Tb(CH3ON)2(HCO2)3 (C2): calculated and measured properties

Volume. Calculations give 9.93 Å³/atom with r2SCAN. Experiment gives 10.11 Å³/atom (293 K, diffraction).